formula	space group	system	method	remark	result	experiment
AlAsBaO₈P	#156	+3.6% [11̄00]/[0001] shear strain	DFT (r2SCAN)	-	mean density of states in a window of roughly ±0.4 eV centred on EF 0.521 states/eV per atom; ΔE vs. the undeformed cell 1.753 meV per atom; shearing stress 1.131 GPa	-
AuSr₄Zn₃	#25	-	vdW-DF-C09	-	mean density of states in a window of roughly ±0.2 eV centred on EF 0.746 states/eV per atom	-
ordered MgMnS₁.₅Se₀.₅	#166	-	PET-OMat-S (machine-learned potential)	not the ground state	cell volume per atom 18.4 Å3/atom	-
Co₂Ga₃Mn	#123	-	hybrid DFT (HSE06)	doubtful	cell volume per atom 13.3 Å3/atom	-
Ce₂HfO₆	#164	uniaxial ε_[0001] = -3%, ε⊥ = 0	LAK	-	orientationally averaged effective hole mass (harmonic average) 1.812 mₑ; ΔE vs. the undeformed cell 11.90 meV per atom; uniaxial tensile stress (negative in compression) -9.336 GPa	-
ordered NiGe₁.₅Si₀.₅	#39	at a pressure of 4.5 GPa	DFT (r2SCAN)	-	unit-cell parameter a 5.603 Å; lattice parameter b 10.62 Å; lattice parameter c 5.599 Å; density 7.246 g/cm³; nearest-neighbor distance averaged over all atoms 2.414 Å; minimum first-shell distance around Ge 2.414 Å	-
K2CuC2O6	Fdd2	at 3 GPa	CHGNet 0.3.0 (machine-learned potential)	-	cell volume per atom 13.2 Å3/atom	K2CuC2O6 (Fdd2) at ambient pressure: volume = 14.11 Å³/atom (diffraction)
Cu4Al5	P-1	-	DFT (r2SCAN)	-	mean density of states in a window of roughly ±0.2 eV centred on EF 0.286 states/eV per atom	-
Au4SnGeSb2	Imma	Imma order with 46% unlike pairs	r2SCAN+SOC	-	calculated VBM–CBM gap 0.00 eV	-
Pb3Cd2S5	I4/mmm	-	DFT (r2SCAN)	-	orientationally averaged effective hole mass (harmonic average) 0.262 mₑ	-
Nd2Cu2Cd	Immm	-	DFT (PBEsol)	-	total magnetic moment per atom 1.49 μB/atom	-
B19 PtTi	-	-	DFT (PBEsol)	-	cell volume per atom 15.1 Å3/atom	PtTi (Pm-3m): volume = 16.26 Å³/atom (diffraction)
AgBiTe₂ (silver bismuth telluride)	#123	-	hybrid DFT (HSE06)	-	mean density of states in a window of roughly ±0.4 eV centred on EF 0.327 states/eV per atom	-
CsPbSb	#186	-	DFT (PBEsol)	doubtful	electron effective mass m* 0.31 mₑ	-
ordered Al₀.₅Ga₀.₅P₀.₇₅As₀.₂₅	#156	-	hybrid DFT (HSE06)	-	strong-absorption onset (α = 10 μm⁻¹) 3.463 eV; reflectivity at 589 nm 26.28 %; n at 589 nm 3.104; optical extinction coefficient at a wavelength of 589 nm 0.000; n at 193 nm 2.008; optical extinction coefficient at a wavelength of 193 nm 3.059	-
Mo₅Ta₂Ti	#139	-	DFT (PBEsol)	-	formation energy -0.14 eV atom⁻¹	-
SrNiPdSi	P-3m1	-	hybrid DFT (HSE06)	-	mean density of states in a window of roughly ±0.2 eV centred on EF 0.428 states/eV per atom	-
cubic perovskite F₃NiTl	-	biaxial ε∥ = -2%, (110) plane	DFT (r2SCAN)	-	ΔE vs. the undeformed cell 5.408 meV per atom; mean in-plane normal stress in the tension-positive convention -3.283 GPa	-
Co₃Ga₂	#123	-	optPBE-vdW	doubtful	mean density of states in a window of roughly ±0.2 eV centred on EF 0.799 states/eV per atom; spin polarization ratio near the Fermi energy -29.71 %	-
CdO₂Sn	#11	-	r2SCAN+D3(BJ)	doubtful: it includes the strain energy of another functional's geometry	formation energy -1.30 eV atom⁻¹	-
La₄SbTe₃	#65	-	DFT (r2SCAN)	-	cell volume per atom 34.5 Å3/atom	-
Hg₂U	#191	-	MACE-MPA-0 (machine-learned potential)	-	cell volume per atom 23.1 Å3/atom	volume = 23.00 Å³/atom (diffraction)
NaRhS₂	#166	-	hybrid DFT (HSE06)	-	calculated lowest direct band-gap energy E_dir 2.175 eV	-
PtSSe₅Sn₂	#8	-	HSE06+D3(BJ)	-	calculated lowest direct band-gap energy E_dir 1.582 eV	-
Cr2Pd3Pt3	Fmmm	-	MACE-MPA-0 (machine-learned potential)	not the ground state	bulk modulus B 202 GPa	-
GePd₂	#129	-	PET-MAD-S 1.6 (machine-learned potential)	-	bulk modulus B 154 GPa	-
MnSi (manganese monosilicide)	#221	-	revTPSS	-	formation energy -0.50 eV atom⁻¹	MnSi (P213): formation enthalpy = -58.8 kJ/mol (298 K)
Ga₂PdPt₃Y₂	#156	-	DFT (r2SCAN)	-	calculated VBM–CBM gap 0.00 eV	-
PtRh₅	#189	-	PET-OMat-S (machine-learned potential)	-	formation energy 0.04 eV atom⁻¹	-
S₄TaV	#2	-	MACE-MPA-0 (machine-learned potential)	-	transverse elastic wave velocity in the polycrystal 2.848 km s⁻¹; Debye temperature derived from elastic moduli 352.0 K	-
CdHg2ZnTe4	I-4	-0.8% biaxial strain in the (001) plane	CAM-B3LYP	-	calculated VBM–CBM gap 2.95 eV	-
Cu₆MoS₈Sn	#216	-	MACE-MPA-0 (machine-learned potential)	-	shear modulus (VRH average) 20.24 GPa; VRH-averaged elastic modulus E 54.09 GPa; stiffness matrix element C11 72.54 GPa; stiffness matrix element C12 46.14 GPa; stiffness matrix element C44 26.96 GPa; Poisson's ratio (Hill) 0.336	-